Calculations on NiSi2P3 (space group Imm2) (+1% uniaxial strain along [100]) with SCAN+rVV10 yield an electronic DOS in a window of about ±0.2 eV centered on the Fermi energy of 0.232 states/eV per atom.

Calculations on Al2 As3 Ga2 Sb1 (space group C2, #5) with optB86b-vdW yield an electron band mass of 0.06 mₑ.

With LDA, we obtain for Hf1 Rh2 Zn1 (space group Fm-3m, #225) a ΔE_f of -0.90 eV per atom.

Calculations on Ba1 Bi1 Ca1 Ge1 (space group Pmmm, #47) with PET-OMAD-S (machine-learned potential) yield an incompressibility of 36 GPa.

Calculations on Ag2 Mg1 Sn1 (space group P4/mmm, #123) with PBEsol+SOC yield a calculated energy band gap of 0.00 eV.

With optB88-vdW, we obtain for HgSnN2 (space group I-42d) a ΔE_f of 0.48 eV per atom.

With r2SCAN, we obtain for Ga1 Ni1 Sc2 (space group P4/mmm, #123) an average volume per atom of 17.1 Å3/atom.

Calculations on Ag2 Ge1 Te4 Zn1 (space group I-42m, #121) with r2SCAN yield a ρ_calc of 5.858 g cm⁻³, a mean nearest-neighbour distance of 2.674 angstrom, a cell length a of 6.149 angstrom and an average distance from Ag to its 4 nearest neighbors of 2.760 angstrom.

With PBEsol, we obtain for chalcopyrite zinc silicon nitride an electron band mass of 0.35 mₑ.

With LDA, we obtain for ZnWO4 (zinc tungstate) (space group I4_1/a, #88) a calculated lowest direct bandgap of 1.970 eV.

With r2SCAN, we obtain for Ba2 Mn1 O6 Zr1 (space group Fm-3m, #225) (remark: not the ground state) a cell length a of 8.075 angstrom, a ρ_calc of 6.520 g cm⁻³ and a mean nearest-neighbour distance of 2.135 angstrom.

As measured, Ga0.75Al0.25As (alloy, F-43m) has a band gap of 1.81 eV (film, 300 K, direct, reflectivity). With r²SCANh, we obtain for Al1 As4 Ga3 (space group Amm2, #38) a calculated energy band gap of 1.69 eV.

With PET-OMat-S (machine-learned potential), we obtain for Cu1 La2 Pd1 (space group P4/mmm, #123) a C44 of 9.89 GPa, a Poisson's ratio (Hill) of 0.402, a longitudinal acoustic velocity (polycrystalline average) of 3.145 km/s, a polycrystalline shear wave velocity of 1.273 km/s and a Debye temperature (elastic) of 147.4 K.

With SevenNet-l3i5 (machine-learned potential), we obtain for K4H2O2BrCl (space group Pm) an incompressibility of 14 GPa.

With vdW-DF2, we obtain for Mg3SnO (space group Pm-3m) (on the lattice of Mg3GeO) a lowest zone-center optical phonon frequency (negative if imaginary) of 172.1 cm^-1.

With MACE-MPA-0 (machine-learned potential), we obtain for Ag1 La1 Pt2 Si2 (space group P-3m1, #164) an average volume per atom of 18.9 Å3/atom.

With TM, we obtain for In1 N4 Sc1 Y2 (space group Cmmm, #65) (-1.2% (001) biaxial strain) an E_strain of 5.008 meV atom⁻¹ and an average in-plane normal stress (+ tensile, − compressive) of -4.673 GPa.

With PET-OMAD-S (machine-learned potential), we obtain for PdSb2 (space group Pnnm) a Hill shear modulus of 26.57 GPa, a modulus of elasticity (Hill average) of 72.49 GPa, a Poisson's ratio (Hill) of 0.364, a longitudinal acoustic velocity (polycrystalline average) of 3.877 km/s, a polycrystalline shear wave velocity of 1.791 km/s and a Debye temperature (elastic) of 210.0 K.

With PET-OMAD-S (machine-learned potential), we obtain for ZrCu2Ga (space group P4/mmm) (remark: without LO-TO splitting) a highest optical phonon frequency at Γ of 227 cm^-1.

Measurements on unstrained HfO2 (P21/c) find a volume of 11.53 Å³/atom (diffraction). With r2SCAN, we obtain for m-hafnium oxide (+1% (010) biaxial strain) an average volume per atom of 11.5 Å3/atom.

Calculations on FrAgCu2TeSe (space group Cm) (1 + 1 superlattice) with r²SCAN+D3(BJ)-ATM yield a hole effective mass m_h* harmonically averaged over directions of 0.540 mₑ and a largest normal-mode wavenumber at the simulation cell's Brillouin-zone center of 310.7 cm^-1.

With revPBE0, we obtain for CdZn3S3Te (space group Cm) a calculated lowest direct bandgap of 1.931 eV.

With r²SCAN+rVV10, we obtain for Cu1 Fe1 Sb1 (space group P4/nmm, #129) an average volume per atom of 15.7 Å3/atom.

With r2SCAN, we obtain for Li2SiSe3 (space group Imm2) (on the lattice of Li2GeSe3) a lowest zone-center optical phonon frequency (negative if imaginary) of 61.13 cm^-1.